According to r2SCAN+rVV10, NbPtS2Se2 in P-6m2 (remark: doubtful: it includes the strain energy of another functional's geometry) has a ΔHf of -0.59 eV atom⁻¹. According to PET-OMat-S (machine-learned potential), V4Pd2AlBi in Cm has a ΔHf of 0.00 eV atom⁻¹. At the LAK level, C15 CaAl₂ in Fd3̄m (at a pressure of 2 GPa) shows a density of states within about 0.2 eV of the Fermi energy of 0.391 states/eV per atom. At the PBE level, L1₁-ordered CuPt (constrained to the NiPt lattice) shows an average electron speed at the Fermi level of 7.821 10⁵ m/s. At the PBEsol level, MgZnO2 in P-6m2 shows an εs of 11.4. According to PET-OMat-S (machine-learned potential), YCrGe₃ in P6₃/mmc has a Hill shear modulus of 14.59 GPa, a VRH-averaged elastic modulus E of 41.89 GPa, a second-order elastic constant C11 of 136.2 GPa, a second-order elastic constant C12 of 134.0 GPa, a second-order elastic constant C13 of 70.54 GPa and a second-order elastic constant C33 of 161.7 GPa. At the r2SCAN level, LuAlSi₂O₇ in C2/c (remark: doubtful) shows a mh* (harmonic average over directions) of 2.309 m_e. At the PBEsol level, SrCaPbTiO₆ in I4̄ shows a ΔHf of -2.46 eV atom⁻¹. At the PET-MAD-S 1.6+D3(BJ) (machine-learned potential) level, TiSiC₂ in P6₃mc ((112̄0) biaxial strain, ε = -0.8%) shows a volume per atom of 11.4 Å³/atom. According to HSE06, Ca₂PbZrO₆ in Fm3̄m has a theoretical band gap of 4.53 eV. According to HSE06, a sheet of SnPbSSe has a theoretical band gap of 1.24 eV. According to LDA, LaNiGa₂ in Cmmm ((001) biaxial strain, ε = +0.75%) has an a of 4.190 angstrom, a lattice parameter b of 17.38 angstrom, a lattice constant c of 4.123 angstrom, a crystallographic density Dx of 7.456 g/cm3, a mean NN distance of 2.591 angstrom and a shortest Ni–neighbor distance in the first coordination shell of 2.385 angstrom. According to PBE, La₂Ni₂In in Pbam has a max. atomic spin moment ms of 0.000 μB. According to PBEsol, YScGaN₃ in I4mm (constrained to the YScInN₃ lattice) has a lowest zone-center optical phonon frequency (negative if imaginary) of -223.3 1/cm. According to LDA, In₄AuSb₅ in Cm has a volume per atom of 32.8 Å³/atom. According to PBE, ScRu₃Fe₃P₄ in P6̄m2 has a max. atomic spin moment ms of 0.810 μB. According to PBE, AgZn in P4/mmm has a theoretical band gap of 0.00 eV. As measured, AgZn (phase not stated) has a band gap of 0 eV (metallic, no gap). According to LDA, Sr₂PbTiO₆ in P4mm (remark: doubtful: it includes the strain energy of another functional's geometry) has a ΔHf of -2.71 eV atom⁻¹. At the PBEsol level, Hf4CN2 in Cmme shows a ΔHf of -1.43 eV atom⁻¹. According to MACE-MPA-0 (machine-learned potential), ordered Hf₀.₂₅Zr₀.₇₅O₂ in Pmm2 ([010] axis strained uniaxially by -1.6%) has an E_strain of 1.560 meV/atom and an axial stress under uniaxial loading (tensile positive) of -2.710 GPa. According to PBE, Hf₅CN₄ in I4/mmm has an a of 3.218 angstrom, a lattice constant c of 22.86 angstrom, a crystallographic density Dx of 13.47 g/cm3, a mean NN distance of 2.271 angstrom, a shortest N–neighbor distance in the first coordination shell of 2.271 angstrom and a d_max from N to its first coordination shell of 2.310 angstrom. At the MACE-MPA-0 (machine-learned potential) level, rutile GeO₂ in P4₂/mnm (relaxed from the rutile structure) shows a ΔHf of -1.78 eV atom⁻¹. Experiment gives it a formation enthalpy of -580.1 kJ/mol (298.15 K). According to LDA, RuSi in F4̄3m has a crystallographic density Dx of 6.031 g/cm3, a mean NN distance of 2.260 angstrom, an a of 5.220 angstrom and a minimum distance from Ru to any other atom of 2.260 angstrom. In the lab, RuSi (FeSi type, P213) shows a density of 8.25 g/cm³. At the MACE-MPA-0+D3(BJ) (machine-learned potential) level, GaB₃N₃As in Pmm2 shows a lowest zone-center optical phonon frequency (negative if imaginary) of -130.4 1/cm. According to PBE, NbSSe in R3m (remark: doubtful: it includes the strain energy of another functional's geometry) has a ΔHf of -0.95 eV atom⁻¹. According to PBE, Mg2MnB6 in C2/m has a density of states within about 0.2 eV of the Fermi energy of 0.300 states/eV per atom, a spin polarization near the Fermi level of 0.08 % and a max. atomic spin moment ms of 2.722 μB. According to HSE06, TiVO₄ in I4̄m2 (I4̄m2 starting geometry) has a max. atomic spin moment ms of 0.893 μB. At the PBE level, Cs₂PtGe₂ in P3̄m1 (remark: doubtful: the gap is so narrow that the bands may be inverted) shows a CBM effective mass of 0.19 m_e. At the PBEsol level, CuZr in Cm ([100] axis strained uniaxially by +1.6%) shows a volume per atom of 16.9 Å³/atom. According to MACE-MPA-0 (machine-learned potential), AuBS₂ in I4̄2d has a ΔHf of -0.03 eV atom⁻¹. According to PBE, Y2Mn2In in P4/mbm has a ΔHf of -0.05 eV atom⁻¹. According to PBEsol, ordered Al₀.₇₅Ga₀.₂₅P in P4̄3m ([001] axis strained uniaxially by +1.5%) (remark: without LO-TO splitting) has a highest optical phonon frequency at Γ of 433 1/cm.